[r2SCAN meta-GGA] RbCu3Te2 (No. 12): density = 6.02 g/cm³, energy above competing phases = 24 meV/atom, cohesive energy = 3.23 eV/atom
[r2SCAN meta-GGA] NaIrO3 (No. 167): energy of formation = -1.11 eV per atom
[DFT (PBEsol)] AgCdI3 (No. 9): density = 5.36 g/cm³
[r2SCAN meta-GGA] ordered Cd0.5Zn0.5GeO3 (No. 14): density = 5.75 g/cm³, energy above competing phases = 17 meV/atom, cohesive energy = 4.43 eV/atom
[r2SCAN+D4] WMoSe2S2 (P-6m2): volume = 19.4 Å³ per atom
[r2SCAN+rVV10] RbFeS2 (Immm): largest atomic moment = 3.21 μB, magnetisation = 0.00 T, lead of parallel spins over the best other order = -555 meV per magnetic atom [expt.: RbFeS2 (C2/c): ordered moment 1.8 μB (powder, for Fe, neutron diffraction)]
[r2SCAN+rVV10] YTl3O (No. 129): calculated band gap = 0.00 eV
[r2SCAN meta-GGA] HfZr2B2C2 (R-3m): calculated band gap = 0.00 eV
[r2SCAN meta-GGA] LaNiPb (P-6m2): energy of formation = -0.45 eV per atom
[DFT (PBEsol)] LuCuSn (No. 216): phonon-limited resistivity at 300 K along the best direction = 24.67 μΩ cm, ratio of the highest to the lowest resistivity by direction = 1.00
[r2SCAN, averaged at 300 K] SrIn2P2 (No. 166): mean hole mass = 0.18 mₑ
[r2SCAN meta-GGA] NaAg3Se2 (P-3m1): net moment = 0.00 μB per atom